Calculated properties

[PBEsol] Sc2AlN3 [I4/mmm], +3% uniaxial strain along [001]: transverse speed of sound in a polycrystal = 6.180 km/s, elastic Debye temperature = 926.0 K
[PBEsol] Al3Cu [Pm-3m]: transverse speed of sound in a polycrystal = 3.135 km/s, elastic Debye temperature = 426.4 K
[PBEsol] Zn2STe [P3m1], (0001) in-plane biaxial strain of +3%: transverse speed of sound in a polycrystal = 2.251 km/s, elastic Debye temperature = 257.4 K
[PET-OMAD-S (machine-learned potential)] Sr2H2BrCl [P4mm]: transverse speed of sound in a polycrystal = 2.269 km/s, elastic Debye temperature = 277.3 K
[PBEsol] InGaN2 [R3m], +0.5% uniaxial strain along [0001]: transverse speed of sound in a polycrystal = 3.266 km/s, elastic Debye temperature = 457.4 K
[PBEsol] zinc-blende ZnS [F-43m], -0.75% uniaxial strain along [111]: transverse speed of sound in a polycrystal = 2.854 km/s, elastic Debye temperature = 355.7 K [experiment: unstrained ZnS (F-43m): transverse speed of sound = 2.776 km/s (295 K, Voigt-Reuss-Hill average of measured elastic constants); unstrained ZnS (cubic, F-43m): Debye temperature = 315 K (300 K)]
[PBEsol] SrAlSiH [P3m1], (0001) in-plane biaxial strain of -0.75%: transverse speed of sound in a polycrystal = 3.677 km/s, elastic Debye temperature = 459.5 K
[PBEsol] Al2AsSb [P-4m2]: transverse speed of sound in a polycrystal = 2.891 km/s, elastic Debye temperature = 323.8 K
[PET-OMAD-S (machine-learned potential)] Mg4SnGe [P4/mmm]: transverse speed of sound in a polycrystal = 2.881 km/s, elastic Debye temperature = 332.2 K
[PBEsol] technetium (Tc) [Fm-3m]: transverse speed of sound in a polycrystal = 3.576 km/s, elastic Debye temperature = 493.1 K [experiment: Tc (P63/mmc): Debye temperature = 454 K (compiled low-temperature limit); Tc (hcp, P63/mmc): transverse speed of sound = 3270 m/s (polycrystal, 298 K)]
[PET-OMAD-S (machine-learned potential)] Ta2TiB6 [R-3m]: transverse speed of sound in a polycrystal = 4.643 km/s, elastic Debye temperature = 736.7 K
[PBEsol] barium carbonate (BaCO3) [R3m], uniaxial strain ∥ [0001]: +3%: transverse speed of sound in a polycrystal = 2.338 km/s, elastic Debye temperature = 314.9 K
[PBEsol] tetragonal lead titanate [P4mm], (001) in-plane biaxial strain of +0.8%: transverse speed of sound in a polycrystal = 2.457 km/s, elastic Debye temperature = 349.3 K [experiment: unstrained PbTiO3 (P4mm): Debye temperature = 337 K (polycrystal, calorimetric, specific heat)]
[PET-OMAD-S (machine-learned potential)] Zr2ScB6 [R-3m]: transverse speed of sound in a polycrystal = 6.096 km/s, elastic Debye temperature = 924.8 K
[PET-OMAD-S (machine-learned potential)] Li4SeS [P4/mmm]: transverse speed of sound in a polycrystal = 3.440 km/s, elastic Debye temperature = 446.5 K
[PBE] Hg4TeSe3 [P-43m]: transverse speed of sound in a polycrystal = 1.317 km/s, elastic Debye temperature = 138.5 K